Computed values

Crystal & Symmetry & Functional & E_form [eV per atom] & experiment \\
\hline
zinc bromide & I4₁/acd, No. 142 & r²SCAN+D4 & -1.0 & formation enthalpy = -330 kJ/mol (tetragonal) \\
tetragonal Mn2Sb & P4/nmm & BEEF-vdW, with its ensemble's spread & 0.0 & formation enthalpy = -27 kJ/mol (give or take 0.015, at 298 K, by direct synthesis calorimetry) \\